## K₂TaNbO₆ (potassium tantalum niobium oxide) (space group P4mm)
vdW-DF-C09 results
remark: doubtful
electron effective mass: 0.39 mₑ

## perovskite-type Mn₄C (space group Pm3̄m), (111) in-plane biaxial strain of -2%
SevenNet-l3i5 (machine-learned potential) results
strain energy per atom: 3.961 meV per atom
average in-plane stress (tensile positive): -3.179 GPa

## La₂NiLiSb₄ (lanthanum nickel lithium antimonide) (space group P4̄m2)
DFT (PBE) results
enthalpy of formation: -0.83 eV per atom

## MnTi2O4 (space group Imm2)
DFT (LDA) results
theoretical E_gap: 0.00 eV

## Mo₂Se₃Te (space group P3m1), -1.2% [112̄0] uniaxial strain
PBE+D3(BJ) results
theoretical direct band gap: 1.171 eV
measured: Mo2Se3Te (alloy, P63/mmc): optical gap = 1.42 eV (1 layer, photoluminescence peak)

## W₄S₅Se₃ (space group Pm), ordered Pm structure with 35% unlike-atom pairs
GW (G0W0 from PBE) results
theoretical direct band gap: 1.543 eV

## MgZn₃Te₄ (magnesium zinc telluride) (space group Amm2), (001) plane strained biaxially by +1.5%, remaining dimensions unchanged
DFT (r2SCAN) results
avg. NN distance r_NN: 2.692 Å
smallest first-neighbour distance of zinc: 2.666 Å
longest center-to-vertex distance in the Zn coordination polyhedron: 2.714 Å

## K₃Au₃Sb₂ (potassium gold antimonide) (space group R3̄m)
DFT (PBE) results
mean atomic volume: 31.4 Å³ per atom
measured: volume = 29.83 Å³/atom (diffraction)

## rutile HfO₂, +3.6% strain along [100], no Poisson relaxation
HSEsol results
theoretical direct band gap: 5.384 eV
measured: unstrained HfO2 (phase not stated): smallest direct gap = 5.9 eV

## HfSTe, two-dimensional (2D) nanosheet, both in-plane lattice constants changed by +1%
DFT (PBE) results
ionization potential: 4.66 eV

## intermetallic Mo₂CuNiAl₈ (space group P4/mmm), (100) in-plane biaxial strain of -3.6%
PET-MAD-S 1.6 (machine-learned potential) results
strain energy per atom: 25.23 meV per atom
average in-plane stress (tensile positive): -6.717 GPa

## SnSi₃ (tin silicide) (space group P3m1)
DFT (PBEsol) results
mean atomic volume: 23.4 Å³ per atom

## RbBiF₄ (rubidium bismuth fluoride) (space group R3̄m)
DFT (PBEsol) results
remark: doubtful
electron effective mass: 1.28 mₑ

## CuAu-I ordered InGaAs2 (space group P-4m2)
SCAN results
lowest optical-branch frequency at the BZ center (negative for an imaginary mode): 60.81 cm-1

## intermetallic CaAg (space group Cmcm)
TPSS results
remark: doubtful: it includes the strain energy of another functional's geometry
enthalpy of formation: -0.26 eV per atom
measured: formation enthalpy = -56 kJ/mol (alpha-TlI type, solution calorimetry)

## Co₈SiGe₃ (space group P6̄m2)
DFT (r2SCAN) results
mean atomic volume: 11.0 Å³ per atom

## SnTiS₃Se (space group P3m1)
rev-vdW-DF2 results
theoretical E_gap: 0.00 eV

## HfZrSn₂S₈ (hafnium zirconium tin sulfide) (space group Pm), (001) in-plane biaxial strain of +2%
DFT (LDA) results
theoretical E_gap: 0.77 eV

## Pb2ZrTiO6 (space group P4/mmm)
r²SCAN+rVV10 results
mean atomic volume: 13.2 Å³ per atom

## intermetallic FeCo₂Ni (space group P4/mmm)
DFT (PBE) results
enthalpy of formation: -0.03 eV per atom

## MgZnSe₂ (magnesium zinc selenide) (space group R3m)
DFT (r2SCAN) results
mean atomic volume: 24.4 Å³ per atom

## YSc₂InN₄ (yttrium scandium indium nitride) (space group I4̄m2)
r²SCAN+D3(BJ) results
electron effective mass: 0.34 mₑ

## CuTaO3 (space group R-3c)
mBJ results
electron effective mass: 0.71 mₑ

## TaMo (space group Cmmm), +1.2% shear strain between [100] and [010]
EAM (force field) results
lowest optical-branch frequency at the BZ center (negative for an imaginary mode): 120.8 cm-1

## intermetallic Mn₂Fe₃Ni₅ (space group P2/m)
MACE-MPA-0 (machine-learned potential) results
remark: without LO-TO splitting
highest Γ-point phonon frequency: 259 cm-1

## Co₂RuPtSi₈ (cobalt ruthenium platinum silicide) (space group Pmm2)
DFT (PBE) results
cell length a: 3.835 Å
b-axis lattice constant: 5.678 Å
c lattice constant: 7.852 Å
calculated density: 6.203 g/cm3
avg. NN distance r_NN: 2.344 Å

## pseudobrookite Ti₂MgO₅, (001) plane strained biaxially by +2%, remaining dimensions unchanged
SevenNet-l3i5 (machine-learned potential) results
strain energy per atom: 11.59 meV per atom
average in-plane stress (tensile positive): 7.560 GPa

## SnF₄ (tin fluoride) (space group I4/mmm), (001) in-plane biaxial strain of -1.6%
rev-vdW-DF2 results
mean atomic volume: 12.9 Å³ per atom
measured: unstrained SnF4 (I4/mmm): volume = 13.01 Å³/atom (diffraction)

## GeSi₂ (space group I4̄m2)
DFT (r2SCAN) results
theoretical E_gap: 0.74 eV

## LiMgP (lithium magnesium phosphide) (space group P4/nmm)
DFT (PBEsol) results
enthalpy of formation: -0.70 eV per atom

## MoW₃S₄Se₄ (space group P3m1), (0001) in-plane biaxial strain of -2%
DFT (PBEsol) results
theoretical direct band gap: 1.354 eV

## MnNiP (manganese nickel phosphide) (space group P6̄2m), (0001) plane strained biaxially by +1.6%, remaining dimensions unchanged
DFT (PBE) results
net spin moment: 0.81 Bohr magnetons per atom